Calculated properties

InSbSe3 (R3m), at 8 GPa
functional: DFT (PBEsol)
volume: 21.9 Å³/atom

Sn2Si3 (Imm2), on the lattice of Ge2Si3
functional: DFT (PBE)
mean distance to the nearest neighbour: 2.378 Å
mean distance from the Sn site to its 4 nearest neighbours: 2.496 Å

GaVCGe (R3m)
functional: DFT (PBEsol)
volume: 15.1 Å³/atom

monoclinic ordered Si₀.₅Ge₂.₅N₄ (Pm, no. 6)
functional: HSE06@PBE
calculated band gap: 4.12 eV

rhombohedral ordered Mg₀.₅Cd₀.₅Te (R3m, no. 160)
functional: r²SCANh
calculated smallest direct gap: 2.421 eV

CaNb2O6 (Fm-3m)
functional: DFT (r2SCAN)
calculated band gap: 1.87 eV

monoclinic ordered Sn₀.₅Si₀.₅O₂ (P2₁/c, no. 14)
functional: MACE-MPA-0 (machine-learned potential)
volume: 10.1 Å³/atom

cubic NaLaHf₂O₆ (Fm-3m, no. 225)
functional: DFT (PBEsol)
remark: doubtful
hole mass (harmonic mean over directions): 1.363 m_e

NiAs-type MoN, -1.5% uniaxial deformation along [1-100]
functional: MACE-MPA-0 (machine-learned potential)
energy relative to the unstrained cell: 3.802 meV/atom
uniaxial stress, positive in tension: -8.232 GPa

cubic spinel CuCr₂O₄
functional: HSEsol
largest spin moment on one atom: 2.371 μB
measured: CuCr2O4 (Fddd): ordered moment = 2.61 μB (for Cr, 2 K, neutron powder diffraction)

monoclinic PdNi₇Si₈ (Cm, no. 8), ε_biax = -2% in the (001) plane
functional: DFT (PBEsol)
density of states within about 0.4 eV of the Fermi level: 0.293 states/eV per atom
energy relative to the unstrained cell: 9.522 meV/atom
mean in-plane stress, positive in tension: -6.214 GPa

orthorhombic Mn₂CoAuP₂ (Pmn2₁, no. 31)
functional: DFT (PBE)
net moment: 1.23 μB/atom